| compound | symmetry | system | theory | remark | cell volume per atom [Å³/atom] | experimental value |
|---|---|---|---|---|---|---|
| trigonal Hg2SeTe | P3m1, #156 | - | DFT-LDA | doubtful | 30.6 | - |
| tetragonal NbP | I41md, #109 | - | PET-MAD-S 1.6 (machine-learned potential) | - | 16.0 | - |
| KBiGe2O6 | I-42m | - | LDA+U | - | 10.6 | - |
| IrCoSi4 | R-3m | - | MACE-MPA-0 (machine-learned potential) | - | 14.3 | - |
| hexagonal Al3Sn | P63/mmc, #194 | - | DFT-LDA | - | 18.7 | - |
| tetragonal Te3SeO12 | P4/m, #83 | under 10 GPa pressure | GGA-PBEsol | - | 11.7 | - |
| PbGe5C2 | P3m1 | - | GFN1-xTB (tight binding) | - | 19.4 | - |
| cubic Co3Au | Pm-3m, #221 | [111] axis strained uniaxially by +1.5% | GGA-PBEsol | - | 12.2 | - |
| cubic CdPbO3 | Pm-3m, #221 | - | GGA-PBEsol | - | 14.6 | - |
| rhombohedral CdCl2 | R-3m, #166 | - | PBE+D3(BJ) | - | 24.9 | volume = 24.94 Å³/atom (diffraction) |
| orthorhombic Al4AsSb3 | Cmmm, #65 | - | DFT-LDA | - | 20.4 | - |
| rhombohedral GaB12C2 | R-3m, #166 | - | PET-OMAD-S (machine-learned potential) | - | 7.8 | - |
| tetragonal La2FeScO6 | P4/mmm, #123 | under 20 GPa pressure | GGA-PBEsol | - | 11.0 | - |
| HfFe2 | Fd-3m | - | revPBE | - | 14.6 | - |
| monoclinic VMo3Te2S6 | Pm, #6 | - | r2SCAN+D3(BJ) | - | 19.9 | - |
| trigonal Ge5Si7 | P3m1, #156 | - | PET-OMAD-S (machine-learned potential) | - | 21.0 | - |